DFT results

Q: What does DFT-r2SCAN give for Be5Te3Se2 (I-4m2)?
A: The electric field gradient Vzz at Se is -4.12 ×10²¹ V/m² and the asymmetry parameter of the electric field gradient at Se is 0.15.

Q: What does DFT-r2SCAN give for monoclinic silicon pyrophosphate?
A: The mh* along a is 3.1 m_e and the hole effective mass along b is 45 m_e.

Task: estimate the r2SCAN+SOC result for CsAuSe2S (C2/c).
Answer: r²SCAN bandgap including SOC 1.52 eV

Q: What does r2SCAN shifted to the HSE06 gap give for SrGaAsO (P63mc)?
A: The calculated absorption threshold measured from the band-gap energy is 0.01 eV, the optical absorption edge at 10 μm⁻¹ (direct transitions only) is 2.40 eV, the direct absorption coefficient at 589 nm is 0.00 per μm and the theoretical maximum power conversion efficiency of a 0.5 μm thick solar cell from direct absorption is 19.0 %.

Q: What does r2SCAN+rVV10 give for K2SrCd2Se4 (C2/m)?
A: The energy offset between the first and second valence bands is 0.14 eV.

Task: estimate the DFT-r2SCAN result for Mg2ZnAl (Amm2).
Answer: elastic constant C11 123 GPa, elastic constant C12 35.0 GPa, elastic constant C13 36.5 GPa, elastic constant C22 63.9 GPa, elastic constant C23 46.4 GPa and elastic constant C33 100 GPa

Task: estimate the DFT-r2SCAN result for NbPd4Pt4 (I4/mmm).
Answer: elastic constant C11 349 GPa, elastic constant C12 137 GPa, elastic constant C13 195 GPa, elastic constant C33 299 GPa, elastic constant C44 101 GPa and elastic constant C66 43.6 GPa

Task: estimate the DFT-r2SCAN result for dititanium nitride (R-3m).
Answer: elastic constant C11 372 GPa, elastic constant C12 92.7 GPa, elastic constant C13 90.6 GPa, elastic constant C33 317 GPa, elastic constant C44 38.8 GPa and elastic constant C14 -8.5 GPa

When ZnIn2Se4 (alloy, I-42m) is measured, the smallest direct gap is 1.82 eV.
Task: estimate the r2SCAN+rVV10 result for zinc indium selenide (Fd-3m).
Answer: calculated min. direct gap 0.93 eV

Q: What does DFT-r2SCAN give for FrCm(SO4)2 (P-3)?
A: The electric field gradient Vzz at Fr is 12.6 ×10²¹ V/m², the asymmetry parameter of the electric field gradient at Fr is 0.00, the electric field gradient Vzz at S is -2.89 ×10²¹ V/m², the asymmetry parameter of the electric field gradient at S is 0.00, the magnitude of the S quadrupole coupling constant is 4.85 MHz and the highest NQR transition frequency for S is 2.42 MHz.

Task: estimate the GW (G₀W₀@r2SCAN) result for lanthanum disilicate (P2_1/c).
Answer: renormalisation factor Z at the valence-band maximum 0.78 and quasiparticle weight at the conduction band minimum 0.84

Q: What does r2SCAN+rVV10 give for SrCaCe2As4 (P2/m)?
A: The electric field gradient Vzz at Sr is -1.58 ×10²¹ V/m², the asymmetry parameter of the electric field gradient at Sr is 0.11, the magnitude of the Sr quadrupole coupling constant is 11.6 MHz, the highest NQR transition frequency for Sr is 1.94 MHz, the electric field gradient Vzz at Ca is -0.52 ×10²¹ V/m² and the asymmetry parameter of the electric field gradient at Ca is 0.10.

Task: estimate the DFT-r2SCAN result for BeMnSe2 (I-42d).
Answer: average manganese spin moment with its induced spin polarisation included 4.87 μB

Q: What does DFT-r2SCAN give for TaPt8Zn2 (C2/m)?
A: The lightness (L*) is 81, the colour parameter a* is 1, the CIE b* is 0.00 and the chroma (C*ab) is 1.

Q: What does DFT-r2SCAN give for NbNiB (C2/m)?
A: The ε″ (interband, 0.5 eV) is 56, the ε″ (interband, 0.75 eV) is 47, the ε″ (interband, 1 eV) is 46, the ε″ (interband, 1.25 eV) is 33, the ε″ (interband, 1.5 eV) is 25 and the ε″ (interband, 2 eV) is 20.

Q: What does r2SCAN+U give for Li4FeTeO6 (C2)?
A: The Fe 3d orbital occupancy per atom is 6.2, the barycentre of the filled part of the Fe 3d band referenced to the valence band edge Ev is -3.40 eV, the Te 5s orbital occupancy per atom is 0.7, the barycentre of the filled part of the Te 5s band referenced to the valence band edge Ev is -10.85 eV, the Te 5p orbital occupancy per atom is 1.3 and the barycentre of the filled part of the Te 5p band referenced to the valence band edge Ev is -7.10 eV.